First-principles data

MS-B86bl run on chalcopyrite cadmium silicon arsenide (remark: doubtful: it includes the strain energy of another functional's geometry) finished: formation energy = -0.11 eV per atom [experiment: formation enthalpy = -74.5 kJ/mol]
B1WC run on Ge2S3Se (space group Pm), +2% biaxial strain in the (100) plane, other dimensions held finished: theoretical band gap = 1.08 eV
AM05 run on hexagonal RbGe (rubidium germanide) (space group No. 189) finished: theoretical smallest direct gap = 1.081 eV
DFT (r2SCAN) run on Nb2B3 (space group Imm2) finished: density of states within about 0.2 eV of the Fermi level = 0.484 states/eV per atom, Drude plasma energy (mean over directions) = 4.284 eV, resistivity times mean free path, ρλ (mean over directions) = 10.73 10⁻¹⁶ Ω m²
SevenNet-0 (machine-learned potential) run on monoclinic YSc2GaN4 (space group No. 6) finished: volume = 14.1 Å³ per atom
DFT (PBEsol) run on TaTiCrRu (space group P4mm) finished: elastic constant C12 = 154.1 GPa, elastic constant C13 = 140.1 GPa, elastic constant C33 = 403.7 GPa, elastic constant C44 = 74.64 GPa, largest spin moment on one atom = 0.282 μB, Poisson's ratio (Hill average) = 0.319
M08-HX run on Ca2MgSe3 (space group P-3m1), on the lattice of Ca2MgS3 finished: theoretical smallest direct gap = 6.193 eV
HISS run on orthorhombic Hf2WAu (space group No. 65) finished: theoretical band gap = 0.00 eV
DFT-LDA run on rhombohedral Pb2SnBr6 (space group No. 166) finished: theoretical smallest direct gap = 2.080 eV
MACE-MPA-0 (machine-learned potential) run on B4N2AsP (space group Pm) finished: shear modulus (Hill average) = 97.40 GPa, Young's modulus (Hill average) = 249.2 GPa, highest zone-centre vibration of the computed cell = 818.5 cm⁻¹, Poisson's ratio (Hill average) = 0.279, Vickers hardness (empirical estimate) = 14.71 GPa, longitudinal speed of sound in a polycrystal = 9.001 km/s
HLE16 run on In2SiGeO6 (space group P31m) finished: mean electron effective mass = 0.33 electron masses
hybrid DFT (HSE06) run on tetragonal Pd2InTi (space group No. 123) finished: formation energy = -0.73 eV per atom
SevenNet-0 (machine-learned potential) run on B2S3 (space group Cmc21) finished: volume = 15.4 Å³ per atom [experiment: B2S3 (P21/c): volume = 20.04 Å³/atom (diffraction)]
r²SCAN+rVV10 run on orthorhombic PbO (lead(II) oxide) (space group No. 62), P = 1 GPa (remark: doubtful) finished: longest distance from O to its first shell of neighbours = 2.372 Å
DFT (PBEsol) run on BeHgS2 (space group Pmc21) finished: formation energy = -0.60 eV per atom
DFT (r2SCAN) run on trigonal Pb5SnS5Te (space group No. 156) finished: lowest optical phonon at the zone centre (negative if imaginary) = 17.80 cm⁻¹
SevenNet-0 (machine-learned potential) run on tetragonal ordered Sn0.125Ge0.75Si0.125 (space group No. 82) finished: lowest optical phonon at the zone centre (negative if imaginary) = 64.19 cm⁻¹
DFT (r2SCAN) run on trigonal V5Mo (space group No. 164) finished: theoretical band gap = 0.00 eV
hybrid DFT (HSE06) run on Rb2NaKH4 (space group Cmmm) finished: theoretical smallest direct gap = 3.621 eV
HISS run on cubic TaRhCoCu (space group No. 216) finished: volume = 13.1 Å³ per atom
SevenNet-0 (machine-learned potential) run on orthorhombic SrPtH4 (space group No. 71) finished: volume = 13.4 Å³ per atom
PET-MAD-S 1.6 (machine-learned potential) run on tetragonal LuSc2InN (space group No. 123) finished: lowest optical phonon at the zone centre (negative if imaginary) = 113.5 cm⁻¹
LAK run on Nb3MoRu2 (space group Cmmm), -0.75% biaxial strain in the (001) plane finished: density of states within about 0.2 eV of the Fermi level = 0.624 states/eV per atom
N12 run on orthorhombic Hf2WN (space group No. 71) finished: formation energy = -0.59 eV per atom
DFT (PBEsol) run on tetragonal Zr4Au3In (space group No. 123) finished: formation energy = -0.51 eV per atom
hybrid DFT (HSE06) run on monoclinic ordered Cs0.4Na0.6H (space group No. 12) finished: theoretical band gap = 3.90 eV
DFT (r2SCAN) run on tetragonal BeZn2CdSe4 (space group No. 111) finished: hole mass (harmonic mean over directions) = 0.327 m_e, highest zone-centre vibration of the computed cell = 430.3 cm⁻¹, energy of mixing from BeZn3Se4 and BeCd3Se4 in the P-43m structure = 15.86 meV/atom
DFT (PBEsol) run on rhombohedral Si3C (space group No. 160) finished: resistivity from phonons at 300 K (in the basal plane) = 23.43 μΩ cm, resistivity from phonons at 300 K (along c) = 23.86 μΩ cm, electron-phonon coupling constant λ = 0.611, electrons' mean free path at 300 K = 6.599 nm
hybrid DFT (HSE06) run on rhombohedral InGa2AlP4 (space group No. 160), lattice parameters set to InGa2AlAs4 values finished: theoretical band gap = 1.33 eV
DFT (PBEsol) run on CdSe (space group Fm-3m), +2% biaxial strain in the (001) plane, other dimensions held finished: density of states within about 0.2 eV of the Fermi level = 0.317 states/eV per atom, mean Fermi velocity = 4.025 10⁵ m/s, energy relative to the unstrained cell = 8.599 meV/atom, mean in-plane stress, positive in tension = 2.926 GPa
DFT-LDA run on cubic InPO4 (indium phosphate) (space group No. 216) (remark: without LO-TO splitting) finished: highest zone-center phonon frequency = 1130 cm⁻¹
r²SCAN+D3(BJ)-ATM run on tetragonal Cd2ZnSeTe2 (space group No. 119), +3.6% shear, axes [001] and [100] finished: theoretical smallest direct gap = 1.071 eV